Calculated properties

NaLuS2 (space group R-3m) by rev-vdW-DF2 → V/N 21.4 Å³/atom; vs expt.: volume = 21.69 Å³/atom (300 K, diffraction)